Calculated properties

formula	space group	system	functional	remark	result	expt.
Pb2CaB6O12	R-3	-	HSE06	-	mean atomic volume 13 A^3/atom	-
KMnF3	I4/mcm	+3% uniaxial strain along [001]	PBEsol	not the ground state	mean atomic volume 15 A^3/atom	unstrained KMnF3 (Pm-3m): volume = 14.65 Å³/atom (293 K, diffraction)
TaV5Rh2	P-4m2	+1% biaxial strain in the (001) plane	r²SCAN	-	a 4.855 Å; unit cell dimension c 4.844 Å; density 9.328 g/cm^3; mean nearest-neighbor separation 2.480 Å; minimum distance from Rh to its nearest neighbors 2.681 Å; distance from rhodium to the furthest atom in its first coordination sphere 2.745 Å	-
Ag2ZnSi2	C2/m	-	r²SCAN	-	computed electronic band gap 0.0 eV	-